First-principles data

SCAN+rVV10 gives MgTe (Fm-3m) an average volume per atom of 26 Å3/atom. Experiment gives MgTe (P63mc) a volume of 32.42 Å³/atom (diffraction).

GGA-PBEsol predicts that K₂NaSb (F4̄3m) has an average volume per atom of 32 Å3/atom.

PET-MAD-S 1.6 (machine-learned potential) predicts that CsCl-type LiPd (+1% biaxial strain in the (111) plane) has an average volume per atom of 13 Å3/atom. As measured, unstrained LiPd (Pm-3m) has a volume of 13.19 Å³/atom (diffraction).

SevenNet-0 (machine-learned potential) predicts that BaNi₂Pb₂O₇ (I4/mmm) (remark: not the ground state) has an average volume per atom of 14 Å3/atom.

EAM (force field) gives Ta₆NiPt₃ (Amm2) an average volume per atom of 17 Å3/atom.

GGA-PBEsol gives Cu₂PbO₂ (C2/c) an average volume per atom of 15 Å3/atom. Experiment gives it a volume of 15.08 Å³/atom (diffraction).

HSE predicts that La₃YO₆ (P3m1) has an average volume per atom of 16 Å3/atom.

MACE-MPA-0+D3(BJ) (machine-learned potential) predicts that GeSiO₄ (Cmmm) has an average volume per atom of 9 Å3/atom.

GGA-PBEsol predicts that Zn4S3Te (R3m) (-1.5% uniaxial strain along [0001]) has an average volume per atom of 21 Å3/atom.

DFT-LDA predicts that NaLi₂AgI₄ (I4̄2m) has an average volume per atom of 33 Å3/atom.

BEEF-vdW predicts that CuIn₃Sb₂Te₂ (P4̄m2) (-2% uniaxial strain along [100]) has an average volume per atom of 35 Å3/atom.

PET-MAD-S 1.6 (machine-learned potential) gives dizirconium carbide (P3̄m1) an average volume per atom of 18 Å3/atom.

PET-MAD-S 1.6+D3(BJ) (machine-learned potential) gives HgZn₂SeTe₂ (Imm2) (+1% uniaxial strain along [010]) an average volume per atom of 28 Å3/atom.

PET-MAD-S 1.6 (machine-learned potential) predicts that BaAuSn (P63/mmc) (-0.75% biaxial strain in the (11-20) plane) has an average volume per atom of 31 Å3/atom.

HSE12s+SOC predicts that Sc₂HfCu (P4/mmm) has an average volume per atom of 21 Å3/atom.

r²SCAN gives Rb₂ZrBr₆ (Fm3̄m) an average volume per atom of 35 Å3/atom.